CrAgSr2O4 in P4/mmm
functional: PBE
remark: not the ground state
calculated band gap: 0.00 eV

MgNa4Te2Cl2 in I4/mmm, -2.25% axial strain in the [110] direction
functional: PBE
remark: doubtful
mean electronic relative permittivity: 4.585

PVO4 in Cmmm
functional: LDA
remark: not the ground state
density of states within about 0.2 eV of the Fermi level: 0.376 states/eV per atom
spin polarisation near the Fermi level: 80.26 %
largest spin moment on one atom: 1.119 μB
measured: PVO4 (Cmcm): ordered moment = 0.8 μB (for V, at 2 K, by neutron diffraction, on a powder)

NbHfSrPbO6 in F-43m, biaxial ε∥ = -0.5%, (001) plane
functional: PBEsol
volume: 13.3 Å³ per atom

Zn4Se3Te in P3m1
functional: PBEsol
elastic Debye temperature: 255.2 K

willemite-II Si3N4, +2% axial strain in the [111] direction
functional: LDA
volume: 9.6 Å³ per atom
measured: unstrained Si3N4 (P63/m): volume = 10.39 Å³/atom (200 K, diffraction)

ordered Sn0.5Si0.5O2 in P21/c
functional: MACE-MPA-0 (machine-learned potential)
formation energy: -2.22 eV per atom

LaY5O9 in Cm, -0.8% biaxial strain in the (001) plane
functional: HSE06@PBE
calculated band gap: 5.61 eV

In2GaAlS6 in P-6m2
functional: PBE+D3
formation energy: -0.73 eV per atom

ordered MoS1.5Se0.5 in Pm
functional: HSE06@PBE
calculated smallest direct gap: 1.913 eV

α-PbO, biaxial ε∥ = +0.75%, (001) plane
functional: rev-vdW-DF2
lattice constant a: 4.063 Å
lattice constant c: 4.978 Å
density: 9.021 g/cm³
mean distance to the nearest neighbour: 2.348 Å
shortest distance from Pb to its first shell of neighbours: 2.348 Å
longest distance from Pb to its first shell of neighbours: 2.348 Å
measured: unstrained PbO (red, tetragonal (litharge), P4/nmm): density = 9.35 g/cm³ (303 K, X-ray); unstrained PbO (red, tetragonal, P4/nmm): a = 3.975, c = 5.023 Å (300 K)

chalcopyrite MgSiAs2 in I-42d
functional: SevenNet-l3i5 (machine-learned potential)
volume: 24.1 Å³ per atom

Ir5B4 in P63/mmc
functional: PBEsol
lattice constant a: 3.509 Å
lattice constant c: 18.60 Å
density: 16.82 g/cm³
mean distance to the nearest neighbour: 2.137 Å
shortest distance from B to its first shell of neighbours: 2.068 Å
longest distance from B to its first shell of neighbours: 2.407 Å

SnZnO2 in Pm, ε_biax = +1.5% in the (001) plane, all other strains zero
functional: SevenNet-0 (machine-learned potential)
energy relative to the unstrained cell: 1.915 meV/atom
mean in-plane stress, positive in tension: 1.175 GPa

Eu2SrPBi in P4/mmm, in the Ba2SrPBi lattice
functional: WC
remark: doubtful
density of states within about 0.2 eV of the Fermi level: 0.608 states/eV per atom
spin polarisation near the Fermi level: 88.54 %

ordered Zn0.5Cd0.5Te in P-4m2
functional: PBEsol
remark: doubtful
volume: 30.7 Å³ per atom

W3Ta2ZrC6 in Cm, +0.8% axial strain in the [010] direction
functional: PET-OMat-S (machine-learned potential)
energy relative to the unstrained cell: 0.951 meV/atom
uniaxial stress, positive in tension: 3.266 GPa

NiPd5Ge3 in Amm2, ε_biax = -2.4% in the (001) plane, all other strains zero
functional: TPSS
density of states within about 0.2 eV of the Fermi level: 0.224 states/eV per atom
energy relative to the unstrained cell: 21.15 meV/atom
mean in-plane stress, positive in tension: -10.38 GPa

SnMoSi in P3212
functional: r2SCAN+D3(BJ)
shear modulus (Hill average): 105.0 GPa
Young's modulus (Hill average): 262.4 GPa
elastic constant C11: 293.3 GPa
elastic constant C12: 98.60 GPa
elastic constant C13: 109.5 GPa

Ba2BiTaO6 in R-3, -1.6% biaxial strain in the (0001) plane
functional: r2SCAN
calculated smallest direct gap: 2.937 eV
measured: Ba2BiTaO6 (R-3): band gap = 3.2 eV (film, 40 nm, optical absorption)

CuAgClBr in P3m1
functional: PET-OMat-S (machine-learned potential)
volume: 25.1 Å³ per atom

LiO4I in I41/a
functional: PBE
volume: 14.9 Å³ per atom
measured: LiO4I (P21/c): volume = 14.40 Å³/atom (diffraction)

V2NbHfO8 in P2/m
functional: CHGNet 0.3.0 (machine-learned potential)
volume: 11.5 Å³ per atom

GaSc3O6 in R3, -1% biaxial strain in the (0001) plane
functional: r2SCAN
strain normal to the (0001) plane: 0.928 %